{"compound": "pyrite-type MnTe2", "method": "DFT-LDA", "remark": "doubtful: it includes the strain energy of another functional's geometry", "enthalpy of formation [eV/atom]": 0.22, "experimental value": "formation enthalpy = -30 kcal/mol (298 K)"}
{"compound": "Pb4Au3Ba2As", "space_group": "P-4m2, No. 115", "method": "DFT (PBEsol)", "enthalpy of formation [eV/atom]": -0.43}
{"compound": "HfZnMgO4", "space_group": "Imma, No. 74", "method": "r2SCAN meta-GGA", "enthalpy of formation [eV/atom]": -2.97}
{"compound": "Sc2KBr6", "space_group": "P-31m, No. 162", "method": "DFT-LDA", "remark": "doubtful: it includes the strain energy of another functional's geometry", "enthalpy of formation [eV/atom]": -1.97}
{"compound": "Bi2Cu4AgNi5", "space_group": "Cm, No. 8", "method": "HSE06 hybrid DFT", "enthalpy of formation [eV/atom]": 0.14}
{"compound": "TiMo3Se4Te4", "space_group": "Pm, No. 6", "method": "rMS-RPBEl", "remark": "doubtful: it includes the strain energy of another functional's geometry", "enthalpy of formation [eV/atom]": -0.49}
{"compound": "Rb2MnF4", "space_group": "Fmmm", "method": "DFT (PBEsol)", "enthalpy of formation [eV/atom]": -2.54}
{"compound": "Re4V9", "space_group": "R-3m, No. 166", "method": "HSE06 hybrid DFT", "remark": "doubtful: it includes the strain energy of another functional's geometry", "enthalpy of formation [eV/atom]": -0.13}
{"compound": "Al2InPSb2", "space_group": "Cm, No. 8", "method": "DFT-LDA", "enthalpy of formation [eV/atom]": -0.22}
{"compound": "MnCu4Te3Se", "space_group": "Cm, No. 8", "method": "DFT (PBEsol)", "enthalpy of formation [eV/atom]": -0.08}
{"compound": "AlCs3F6", "space_group": "I4/m, No. 87", "method": "DFT-LDA", "remark": "doubtful: it includes the strain energy of another functional's geometry", "enthalpy of formation [eV/atom]": -3.35}
{"compound": "ordered In0.2Al0.8As0.8Sb0.2", "space_group": "R3m, No. 160", "method": "r2SCAN meta-GGA", "enthalpy of formation [eV/atom]": -0.47}
{"compound": "Al6ScBN8", "space_group": "P3m1, No. 156", "method": "rev-vdW-DF2", "remark": "doubtful: it includes the strain energy of another functional's geometry", "enthalpy of formation [eV/atom]": -1.41}
{"compound": "CrZr2N", "space_group": "P63/mmc, No. 194", "method": "DFT (PBEsol)", "remark": "not the ground state", "enthalpy of formation [eV/atom]": -0.66}
{"compound": "Ga2TlAg3Se6", "space_group": "I-4, No. 82", "method": "OFR2", "remark": "doubtful: it includes the strain energy of another functional's geometry", "enthalpy of formation [eV/atom]": -0.38}
{"compound": "Ca3SeTe2", "space_group": "P-3m1", "method": "SevenNet-0 (machine-learned potential)", "enthalpy of formation [eV/atom]": -1.77}
{"compound": "BiLa6Se8", "space_group": "Fm-3m, No. 225", "method": "r2SCAN meta-GGA", "enthalpy of formation [eV/atom]": -1.95}
{"compound": "HfTiSe2Te2", "space_group": "P3m1", "method": "DFT-LDA", "remark": "doubtful: it includes the strain energy of another functional's geometry", "enthalpy of formation [eV/atom]": -1.01}
{"compound": "Cu12PtNi", "space_group": "P-1, No. 2", "method": "HSE06 hybrid DFT", "enthalpy of formation [eV/atom]": -0.03}
{"compound": "PdAuSn", "space_group": "F-43m", "method": "SCAN", "enthalpy of formation [eV/atom]": -0.17}
{"compound": "FeCuS2", "space_group": "P-4m2, No. 115", "method": "WC", "remark": "doubtful", "enthalpy of formation [eV/atom]": -0.31, "experimental value": "FeCuS2 (chalcopyrite, I-42d): formation enthalpy = -194.9 kJ/mol (298.15 K)"}
{"compound": "Rb4CuAgP2", "space_group": "C2/m", "system": "C2/m order with 33% unlike pairs", "method": "HSE06 hybrid DFT", "enthalpy of formation [eV/atom]": -0.33}
{"compound": "Al5Ni2Gd", "space_group": "Immm, No. 71", "method": "DFT (PBEsol)", "enthalpy of formation [eV/atom]": -0.59}
{"compound": "Li2US3", "space_group": "C2/m", "method": "SevenNet-0 (machine-learned potential)", "enthalpy of formation [eV/atom]": -1.39}
{"compound": "TlMg5Ag4", "space_group": "P4/mmm, No. 123", "method": "HSE06 hybrid DFT", "remark": "doubtful: it includes the strain energy of another functional's geometry", "enthalpy of formation [eV/atom]": -0.19}
{"compound": "AlB2N2As", "space_group": "Fmm2, No. 42", "method": "DFT-LDA", "remark": "doubtful: it includes the strain energy of another functional's geometry", "enthalpy of formation [eV/atom]": -0.66}
{"compound": "PdPt4FeP", "space_group": "P4/mmm, No. 123", "method": "SevenNet-0 (machine-learned potential)", "enthalpy of formation [eV/atom]": -0.26}
{"compound": "Bi2Cd2O7", "space_group": "C2/m, No. 12", "method": "WC", "remark": "doubtful: it includes the strain energy of another functional's geometry", "enthalpy of formation [eV/atom]": -0.80}
{"compound": "Sn4Ni3", "space_group": "C2/m, No. 12", "method": "DFT-LDA", "remark": "doubtful: it includes the strain energy of another functional's geometry", "enthalpy of formation [eV/atom]": -0.20, "experimental value": "formation enthalpy = -177.3 kJ/mol, or -0.2625 eV/atom"}
{"compound": "GaAs5", "space_group": "Cc", "method": "r2SCAN-L", "remark": "doubtful: it includes the strain energy of another functional's geometry", "enthalpy of formation [eV/atom]": 0.03}
{"compound": "V2FeTeS5", "space_group": "Cm, No. 8", "method": "DFT-LDA", "remark": "doubtful: it includes the strain energy of another functional's geometry", "enthalpy of formation [eV/atom]": -0.66}
{"compound": "V2Ta2NiCo6", "space_group": "P3m1, No. 156", "method": "r2SCAN+rVV10", "enthalpy of formation [eV/atom]": 0.03}